{"formula": "TaFeP", "sg": "Pnma", "case": "(001) face, slab thickness = 13.7 Å", "xc": "DFT (PBEsol)", "remark": "doubtful", "work function φ [eV]": 4.25}
{"formula": "copper tetraiodomercurate", "sg": "P-42m", "xc": "DFT (PBE)", "unit-cell parameter a [Å]": 6.165, "c-axis length [Å]": 6.453, "density [g cm⁻³]": 5.655, "mean nearest-neighbour distance [Å]": 2.674, "mean nearest-neighbour (NN) distance of copper for a coordination number of 4 [Å]": 2.638, "experimental value": "a = 6.08, c = 6.135 Å (diffraction); Cu2HgI4 (α, tetragonal): density = 6.116 g/cm³"}
{"formula": "TaNbC2", "sg": "P3m1", "case": "Pb substituting for Ta, 1 in 9", "xc": "r2SCAN meta-GGA", "remark": "doubtful: it includes the strain energy of another functional's geometry", "substitution energy E_sub [eV]": 4.10}
{"formula": "Bi5Sb3", "sg": "R3m", "case": "Sn substituting for Bi (next to 3 Sb), 20% Sn", "xc": "DFT (PBE)", "theoretical HOMO-LUMO gap [eV]": 0.000}
{"formula": "Li7Mg", "sg": "P-6m2", "case": "neutral Li vacancy defect (Vac_Li) (site 3 of 3), Mg-rich environment, 48 atoms per supercell", "xc": "DFT (PBEsol)", "E_form [eV]": 0.74}
{"formula": "ordered SnS1.5Se0.5", "sg": "Cm", "case": "two-dimensional crystal, 1L", "xc": "DFT-LDA", "remark": "doubtful", "CBM depth below vacuum [eV]": 5.64}
{"formula": "Mn2P2As3Cl3", "sg": "P31m", "xc": "r²SCAN+rVV10", "theoretical electronic band gap [eV]": 0.00}
{"formula": "ordered Ge0.5Si0.5O2", "sg": "P2_1/c", "xc": "DFT (PBEsol)", "theoretical direct band gap [eV]": 2.980}
{"formula": "ordered MgSe0.25Te0.75", "sg": "P3m1", "case": "(11-20) face, slab thickness = 9.0 Å", "xc": "DFT (PBE)", "mean nearest-neighbour distance [Å]": 2.679, "extent of the slab's atomic coordinates along the surface normal [Å]": 7.390, "shortest interatomic contact [Å]": 2.501}
{"formula": "ordered ZnS0.5Se0.5", "sg": "P6_3mc", "case": "(10-10) face, slab thickness = 6.8 Å", "xc": "DFT (PBE)", "CBM depth below vacuum [eV]": 3.90}
{"formula": "WMoSe2Te2", "sg": "Pm", "case": "sheet, 2 layers", "xc": "PBE0@PBE", "theoretical direct band gap [eV]": 2.247}
{"formula": "WIr3O8", "sg": "Immm", "case": "Al replacing Ir (Al_Ir) (site 1 of 2), 1 of 6 replaced", "xc": "DFT (PBE)", "unit-cell parameter a [Å]": 6.223, "b lattice parameter [Å]": 6.469, "c-axis length [Å]": 6.539, "average bond length at the dopant site (6 nearest neighbors) [Å]": 1.972, "volume change per atom [%]": -1.679}